Calculations on ScAu2 (space group P6/mmm) (at 3 GPa) with SevenNet-0 (machine-learned potential) yield a volume of 19 Å³ per atom.
With PBE, we obtain for HfZr2Ni3 (space group Amm2) (+2.4% uniaxial strain along [100]) a longest distance from Zr to its first shell of neighbours of 2.746 Å and a mean transverse strain of -0.933 %.
With PBEsol, we obtain for Sc2PBr (space group P4/mmm) (at 12 GPa) a volume of 16 Å³ per atom.
Calculations on monoclinic NbYO4 (space group P21) with PBEsol yield a lattice constant a of 5.158 Å, a lattice constant b of 5.177 Å, a lattice constant c of 5.333 Å, a density of 5.789 g/cm³, a mean distance to the nearest neighbour of 2.016 Å and a β of the conventional cell of 98.01 °. When NbYO4 (C2/c) is measured, the density is 5.52 g/cm³.
Calculations on WNb2VO8 (space group Pm) (+3% uniaxial strain along [100]) with PBEsol yield a volume of 11 Å³ per atom.
With PBE, we obtain for 2H-AgGaO2 (space group P63/mmc) a volume of 13 Å³ per atom. Experiment gives AgGaO2 (Pna21) a volume of 13.59 Å³/atom (293 K, diffraction).
With r²SCAN, we obtain for CsCl-type LiAu (space group Pm-3m) (+1% biaxial strain in the (111) plane) (remark: doubtful) a lattice constant a of 3.094 Å, a mean distance to the nearest neighbour of 2.651 Å, a shortest distance from Li to its first shell of neighbours of 2.651 Å and a longest distance from Li to its first shell of neighbours of 2.689 Å.
Calculations on β-BiI with LDA (remark: without LO-TO splitting) yield a top optical phonon of 134 cm⁻¹. Measurements on it find a highest zone-centre phonon of 115 cm⁻¹ (polarised Raman at room temperature).
With SevenNet-l3i5 (machine-learned potential), we obtain for orthorhombic NiPdPtCo (space group Cmmm) (+1.5% [001] uniaxial strain) an energy relative to the unstrained cell of 1.524 meV/atom and a uniaxial stress, positive in tension of 2.316 GPa.
With PET-OMat-S (machine-learned potential), we obtain for rhombohedral TiAl2MnO6 (space group R3) (remark: without LO-TO splitting) a top optical phonon of 729 cm⁻¹.
With PBE, we obtain for BaCaHf2O6 (space group Pmm2) a bulk modulus of 144 GPa.
With PBE+D3(BJ), we obtain for Al8Te2Se5S (space group Pm) (+4.5% uniaxial strain along [100], other dimensions held) a mean electron mass of 0.45 electron masses.
With PBE, we obtain for Hf3Ti5N8 (space group Pmmm) (+0.8% uniaxial strain along [100]) a density of states within about 0.4 eV of the Fermi level of 0.426 states/eV per atom, an energy relative to the unstrained cell of 1.079 meV/atom and a uniaxial stress, positive in tension of 4.263 GPa.
Calculations on tetragonal ordered Mg0.5Zn0.25Cd0.25O (space group P-4m2) with LAK yield a calculated band gap of 2.0 eV.
Calculations on tetragonal PtZrSn3S7 (space group I4mm) with MACE-MPA-0 (machine-learned potential) yield an energy of formation of -0.5 eV per atom.
Calculations on Rb4HCl3 (space group Imma) with PBEsol yield an energy of formation of -1.5 eV per atom.
With optB88-vdW, we obtain for tetragonal Hf2ScNaO6 (space group I-42m) (under 4 GPa) a hole mass (harmonic mean over directions) of 1.264 m_e.
With PBEsol, we obtain for rock-salt HfC (space group Fm-3m) (-2% uniaxial strain along [001]) (remark: without LO-TO splitting) a top optical phonon of 514 cm⁻¹.
With PBEsol, we obtain for monoclinic TiCrCN (space group Cm) (+2.4% (001) biaxial strain) a lattice constant a of 5.183 Å, a lattice constant b of 3.062 Å, a lattice constant c of 4.997 Å, a density of 5.634 g/cm³, a mean distance to the nearest neighbour of 2.079 Å and a shortest distance from Ti to its first shell of neighbours of 2.108 Å.
With r²SCAN, we obtain for tetragonal ordered PbSe0.5Te0.5 (space group P4/mmm) a density of 7.971 g/cm³, a mean distance to the nearest neighbour of 3.186 Å, a lattice constant a of 4.505 Å, a lattice constant c of 6.373 Å and a mean distance from the Pb site to its 6 nearest neighbours of 3.186 Å.
With r²SCAN+D3(BJ), we obtain for InBSb2 (space group P-4m2) a volume of 26 Å³ per atom.
With PBE, we obtain for PbSiGe2 (space group R3m) a lowest optical phonon at the zone centre (negative if imaginary) of 45.25 cm⁻¹.
Calculations on orthorhombic ZrSiH3 (space group Cmcm) with PET-OMat-S (machine-learned potential) yield an energy of formation of -0.2 eV per atom.
With rev-vdW-DF2, we obtain for orthorhombic ZnPb5S4Se2 (space group Amm2) a density of 7.413 g/cm³, a mean distance to the nearest neighbour of 2.699 Å, a lattice constant a of 4.306 Å, a lattice constant b of 4.118 Å, a lattice constant c of 35.05 Å and a mean distance from the Zn site to its first shell of neighbours of 2.281 Å.
With LDA, we obtain for trigonal PbSi4C5 (space group P3m1) (remark: doubtful: the gap is so narrow that the bands may be crossed or inverted) a calculated smallest direct gap of 1.302 eV.
Calculations on trigonal Mn2Li6GeF18 (space group P321) with r²SCAN yield a net moment of 0.2 μB per atom.
With PBE, we obtain for cubic ordered LiIn0.5Al0.5 (space group Fm-3m) a density of 3.688 g/cm³, a mean distance to the nearest neighbour of 2.834 Å, a lattice constant a of 6.545 Å and a mean distance from the In site to its 8 nearest neighbours of 2.834 Å.
Calculations on monoclinic SnCr3O8 (space group C2/m) (under 6 GPa) with PBEsol yield a longest distance from Sn to its first shell of neighbours of 2.044 Å and a change in volume of -2.469 %.
With PBE, we obtain for MgHgNF (space group P3m1) a shear modulus (Hill average) of 21.89 GPa, a Young's modulus (Hill average) of 59.21 GPa, an elastic constant C11 of 88.14 GPa, an elastic constant C12 of 57.96 GPa, an elastic constant C13 of 44.65 GPa and an elastic constant C33 of 136.4 GPa.
With PBEsol, we obtain for trigonal MoNbN2 (space group P-3m1) (-1.5% [0001] uniaxial strain) a volume of 10 Å³ per atom.
Calculations on trigonal ordered PdTeSe0.5S0.5 (space group P3m1) with PBE+D3(BJ) yield a volume of 21 Å³ per atom.
With SCAN, we obtain for Co4InBi (space group P-6m2) (remark: doubtful: the run may have ended in a false, metastable or unconverged electronic or spin state) a density of states within about 0.2 eV of the Fermi level of 1.421 states/eV per atom, a spin polarisation near the Fermi level of -78.46 % and a largest spin moment on one atom of 1.760 μB.